Simulation summary

| formula | symmetry | experimental value | method | cell volume per atom [Å³ per atom] |
|---|---|---|---|---|
| SnSc2 | Pnma | - | r2SCAN | 23 |
| Ta2YN4 | Cmcm | - | r2SCAN | 12 |
| CuBiOTe | P4/nmm | - | r2SCAN | 20 |
| Ra2CaO3 | P-3m1 | - | r2SCAN | 20 |
| Y4Mg3O9 | R32 | - | r2SCAN | 14 |
| NiZnLa2O6 | R-3 | - | r²SCAN+U | 12 |
| Bi2Pd2Sr | P21/m | - | r²SCAN+rVV10 | 25 |
| ZnTi3B4 | P-6m2 | - | r2SCAN | 11 |
| Ge4Te3Se | P2/c | - | r²SCAN+rVV10 | 26 |
| Hf3Si2 | P4/mbm | - | r2SCAN | 18 |
| NbGe | P213 | - | r2SCAN | 17 |
| CuTiGeAs | P4/nmm | - | r2SCAN | 15 |
| In2MgSc3 | C2/m | - | r2SCAN | 22 |
| CuLaSb2 | P4/nmm | - | r²SCAN+rVV10 | 25 |
| TiS3 | P21/m | volume 18.12 Å³/atom (293 K, diffraction) | r²SCAN+rVV10 | 19 |
| NbTi2O6 | C2 | - | r2SCAN | 11 |